Simulation summary

- LiAu (P4/mmm), periodic 3/3 multilayer: PBEsol theoretical bandgap 0.00 eV
- Cd2MgS2Te (Imm2): SCAN0 theoretical bandgap 2.57 eV
- CaPdRuSiGe (C222_1): HSE06 V/N 17.4 A^3/atom
- Cd2HgS2Te (Imm2), +1.5% (010) biaxial strain: r²SCAN strain energy 3.225 meV per atom, mean in-plane normal stress in the tension-positive convention 1.208 GPa
- Hf2AlSiGe (Cm): r2SCAN+SOC V/N 17.1 A^3/atom
- Cd3Hg2STe4 (R3m): PET-OMAD-S+D3(BJ) (machine-learned potential) (remark: without LO-TO splitting) ω_max(Γ) 255 cm⁻¹
- NbNi3 (Fmmm): r²SCAN V/N 12.1 A^3/atom; vs experiment: NbNi3 (Pmmn): volume = 12.32 Å³/atom (diffraction)
- Nb4B2SnS (P-6m2): PBEsol single-crystal elastic constant C33 289.6 GPa, single-crystal elastic constant C44 142.0 GPa, Hill-averaged Poisson ratio 0.255, v_L (polycrystal) 6.514 km/s, transverse wave speed c_T in a polycrystalline solid 3.737 km/s, θ_D from the mean sound velocity 501.8 K
- YGa4N5 (I4/m): PBEsol heat of formation -0.44 eV per atom
- LaRhGe3 (I4mm): HSE06 theoretical bandgap 0.00 eV; vs experiment: band gap = 0 eV (a metal, no gap)
- Sn3Te2Se (R32): PET-OMat-S (machine-learned potential) heat of formation -0.22 eV per atom
- GeP2 (Pa-3), pressure: 16 GPa: LDA V/N 14.9 A^3/atom